compound	space group	system	theory	remark	computed bandgap energy [eV]	observed
trigonal F<sub>3</sub>Y	P-3c1	-	DFT-HSE06	-	10.09	-
LiSrScN2	P21/c	-	DFT-r2SCAN	-	2.55	-
α-O<sub>6</sub>SrTa<sub>2</sub>	-	start: r²SCAN	GW (G0W0@r2SCAN)	-	5.28	band gap = 4.4 eV (orthorhombic)
tetragonal CdCu<sub>2</sub>Se<sub>4</sub>Si	P-42m	-	DFT-HSE06	-	1.20	-
rhombohedral Hf<sub>9</sub>N<sub>32</sub>Y<sub>20</sub>	R32	-	DFT-HSE06	-	1.55	-
trigonal AlNi<sub>9</sub>Si<sub>2</sub>	P-3m1	-	DFT-r2SCAN	-	0.00	-
tetragonal F<sub>4</sub>OZn<sub>3</sub>	P-4m2	-	r2SCAN+rVV10	-	2.94	-
hexagonal Ga<sub>2</sub>Y	P6/mmm	-	revTPSS	-	0.00	band gap = 0 eV (C32, a metal, no gap)
orthorhombic Li<sub>2</sub>O<sub>6</sub>SnTe	Pnn2	-	DD-r2SCANH with spin-orbit coupling	-	5.76	band gap = 4.0 eV
tetragonal GeSe<sub>2</sub>	P4<sub>2</sub>/nmc	-	DFT-HSE06	-	1.88	GeSe2 (amorphous): optical gap = 2.24 eV (298 K, approximate)
CsNaLiGaAs2	Pbcm	-	HSE06+D3	-	1.61	-
trigonal Li<sub>17</sub>N<sub>17</sub>Zr<sub>9</sub>	P3m1	-	DFT-HSE06	-	1.54	-
orthorhombic HfSiTe<sub>4</sub>	Cmc2<sub>1</sub>	-	DFT-HSE06	-	0.71	-
Sr2SnGe3(PO4)6	P-1	-	r2SCANh	-	5.55	-
orthorhombic ClH<sub>2</sub>In<sub>2</sub>NS<sub>2</sub>	Pmmn	-	HSE06+D3	-	2.31	-
orthorhombic HgInS<sub>4</sub>Y	Imma	-	DD-r2SCANH with spin-orbit coupling	-	1.71	-
NaSr3SbO6	R-3c	-	DFT-r2SCAN	-	3.80	-
Pm2Zr2O7	Fd-3m	-	DFT-HSE06	4f levels left out	4.96	-
tetragonal As<sub>5</sub>O<sub>25</sub>Ta<sub>4</sub>V	P4/n	-	DFT-HSE06	-	3.56	-
NbSbO4	Pna21	-	DFT-HSE06	-	3.74	band gap = 3.1 eV (powder)
rhombohedral Al<sub>31</sub>As<sub>31</sub>PoZn	R3m	-	r2SCANh	-	2.01	-
monoclinic ordered In<sub>0.5</sub>Al<sub>0.5</sub>F<sub>2</sub>	Cc	-	DD-r2SCANH with spin-orbit coupling	-	4.05	-
tetragonal Al<sub>2</sub>Cu<sub>2</sub>P<sub>4</sub>Se<sub>4</sub>Si<sub>3</sub>	P-4	-	HSEsol	-	1.84	-
rhombohedral Li<sub>13</sub>N<sub>7</sub>Zn<sub>4</sub>	R-3m	-	DFT-r2SCAN	-	0.97	-
orthorhombic BrLuTe	Pmmn	-	DFT-HSE06	-	2.16	-
MgHg3Te4	P-43m	-	r2SCAN+rVV10	-	0.37	-
Ba2PI	R-3m	-	DFT-HSE06	-	2.01	-
orthorhombic O<sub>4</sub>Sb<sub>2</sub>Zn	Pbcm	-	DFT-HSE06	-	3.08	-
tetragonal CdMg<sub>3</sub>Sc<sub>8</sub>Se<sub>16</sub>	P-4m2	-	G0W0 with spin-orbit coupling	-	2.32	-
triclinic As<sub>23</sub>Br<sub>23</sub>S<sub>24</sub>Te<sub>2</sub>	P1	-	HSE06+D3	-	1.69	-
tetragonal AgCu<sub>2</sub>S<sub>4</sub>Sb	I-4	-	DFT-HSE06	-	0.83	-
orthorhombic O<sub>4</sub>SSr	Cmcm	-	DFT-HSE06	-	7.72	-